Computed values

Ba2BiTaO6 [R-3], -1% biaxial strain in the (0001) plane
functional: HSE06@PBE
computed E_g (direct): 3.733 eV
measured: Ba2BiTaO6 (R-3): band gap 3.2 eV (film, 40 nm, optical absorption)

GeSiO4 [P2_1], +1.5% uniaxial strain along [100]
functional: r2SCAN meta-GGA
maximum first-shell bond length around germanium: 1.738 Å
mean transverse strain ε_trans: 0.073 %

AlPN2 [P-6m2]
functional: r2SCAN+rVV10
mean density of states in a window of roughly ±0.2 eV centred on E_F: 0.367 states/eV per atom

MoWSe4 [P-6m2]
functional: PBE+D3(BJ)
ρ_calc: 8.320 g/cm³
mean nearest-neighbor separation: 2.532 Å
unit-cell edge length a: 3.280 Å
unit-cell parameter c: 12.76 Å
⟨d⟩ from the Mo site to its 6 NNs: 2.528 Å

CoNiSi2 [Pmn21]
functional: MACE-MPA-0 (machine-learned potential)
average volume per atom: 11.8 A^3/atom

gallium orthophosphate [C222_1], -1.6% uniaxial strain along [010]
functional: DFT (PBEsol)
average volume per atom: 14.1 A^3/atom
measured: unstrained GaPO4 (C2221): volume 13.89 Å³/atom (diffraction)

Bi4Se3Te3 [Pm]
functional: MACE-MPA-0+D3(BJ) (machine-learned potential)
remark: without LO-TO splitting
highest Γ-point phonon frequency: 174 cm^-1
measured: Bi2Se1.5Te1.5 (alloy, R-3m): highest zone-centre phonon 161 cm⁻¹ (Raman)

HfZr4O10 [R-3m]
functional: MACE-MPA-0 (machine-learned potential)
Hill-averaged shear modulus G_H: 85.81 GPa
Hill-averaged Young's modulus: 229.4 GPa
elastic modulus C11: 345.8 GPa
elastic modulus C12: 148.5 GPa
elastic modulus C13: 206.4 GPa
elastic modulus C33: 290.7 GPa

TiS2 [P-3m1], -3% biaxial strain in the (0001) plane
functional: PBE+D3(BJ)
lowest zone-centre optic mode frequency (negative when imaginary): 191.5 cm^-1

SnZnGe2N4 [Cm]
functional: PET-MAD-S 1.6 (machine-learned potential)
remark: without LO-TO splitting
highest Γ-point phonon frequency: 839 cm^-1

PZT 50/50 [P4mm], -0.75% uniaxial strain along [100]
functional: DFT (PBEsol)
remark: doubtful
CBM effective mass: 0.83 mₑ

Sc3BSn [Pm-3m], on the lattice of Sc3BPb
functional: DFT (PBEsol)
Hill-averaged shear modulus G_H: 71.06 GPa
Hill-averaged Young's modulus: 166.2 GPa
elastic modulus C11: 199.7 GPa
elastic modulus C12: 25.80 GPa
elastic modulus C44: 62.08 GPa
ν_H: 0.169